Simulation summary

rutile TiO2 in P42/mnm, -3% biaxial strain in the (001) plane | PBE | lattice constant a: 4.507 Å | lattice constant c: 3.030 Å | density: 4.311 g/cm³ | mean distance to the nearest neighbour: 1.938 Å | shortest distance from O to its first shell of neighbours: 1.938 Å | longest distance from O to its first shell of neighbours: 1.963 Å; vs expt.: unstrained TiO2 (rutile, P42/mnm): a = 4.594 Å, density 4.2 g/cm³ (specific gravity)
monoclinic WO3 in P21/c, -1.6% uniaxial strain along [100] | PBE | lattice constant a: 7.609 Å | lattice constant b: 7.606 Å | lattice constant c: 7.877 Å | density: 6.756 g/cm³ | mean distance to the nearest neighbour: 1.810 Å | shortest distance from O to its first shell of neighbours: 1.782 Å; vs expt.: WO3 (monoclinic, P21/c): a = 7.297, b = 7.528, c = 7.68 Å (powder, P21/n setting, XRD Rietveld refinement, on the paper's own axes); unstrained WO3 (P21/c): density 7.16 g/cm³ (crystalline, approximate)
Li8PtO6 in R-3, no. 148, 5 GPa | PBEsol | lattice constant a: 5.334 Å | lattice constant c: 14.68 Å | density: 4.773 g/cm³ | mean distance to the nearest neighbour: 1.883 Å | shortest distance from O to its first shell of neighbours: 1.837 Å | longest distance from O to its first shell of neighbours: 2.280 Å; vs expt.: Li8PtO6 (Li8SnO6 type, R-3) at ambient pressure: a = 5.415, c = 15.014 Å
Hf3Ti2N5 in R-3m, no. 166 | PBE | lattice constant a: 3.141 Å | lattice constant c: 38.21 Å | density: 10.70 g/cm³ | mean distance to the nearest neighbour: 2.206 Å
CoPt2Ni3Si6 in P4mm | PBEsol | lattice constant a: 3.228 Å | lattice constant c: 14.28 Å | density: 8.858 g/cm³ | mean distance to the nearest neighbour: 2.327 Å
PtCuAl3 in P3m1, no. 156, +2% biaxial strain parallel to (0001) | PBE | lattice constant a: 4.325 Å | lattice constant c: 5.031 Å | density: 6.920 g/cm³ | mean distance to the nearest neighbour: 2.493 Å | shortest distance from Al to its first shell of neighbours: 2.452 Å | longest distance from Al to its first shell of neighbours: 3.151 Å
Si6GeSn5 in P3m1, no. 156 | PBE | lattice constant a: 4.215 Å | lattice constant c: 20.92 Å | density: 4.305 g/cm³ | mean distance to the nearest neighbour: 2.503 Å | shortest distance from Sn to its first shell of neighbours: 2.600 Å | longest distance from Sn to its first shell of neighbours: 2.866 Å
Mo3SnS8 in P-6m2, no. 187, +0.5% biaxial strain parallel to (0001) | r2SCAN+D3(BJ) | lattice constant a: 3.290 Å | lattice constant c: 24.44 Å | density: 4.804 g/cm³ | mean distance to the nearest neighbour: 2.451 Å | shortest distance from Sn to its first shell of neighbours: 2.510 Å | longest distance from Sn to its first shell of neighbours: 2.510 Å
AlBN2 in R3m, +0.5% biaxial strain in the (0001) plane | PBE | lattice constant a: 2.880 Å | lattice constant c: 14.04 Å | density: 3.248 g/cm³ | mean distance to the nearest neighbour: 1.653 Å | shortest distance from Al to its first shell of neighbours: 1.819 Å | longest distance from Al to its first shell of neighbours: 1.888 Å
In2Ga5AlN8 in P3m1, no. 156 | PBE | lattice constant a: 3.291 Å | lattice constant c: 21.58 Å | density: 5.883 g/cm³ | mean distance to the nearest neighbour: 1.976 Å
SiGe in Pmma, no. 51, -2.4% biaxial strain parallel to (100) | PBE | lattice constant a: 4.013 Å | lattice constant b: 3.879 Å | lattice constant c: 5.471 Å | density: 3.927 g/cm³ | mean distance to the nearest neighbour: 2.383 Å | shortest distance from Ge to its first shell of neighbours: 2.389 Å
Ta2VC3 in Immm, no. 71, -2.4% biaxial strain parallel to (001) | r2SCAN | lattice constant a: 3.025 Å | lattice constant b: 4.282 Å | lattice constant c: 9.443 Å | density: 12.19 g/cm³ | mean distance to the nearest neighbour: 2.141 Å | shortest distance from V to its first shell of neighbours: 2.141 Å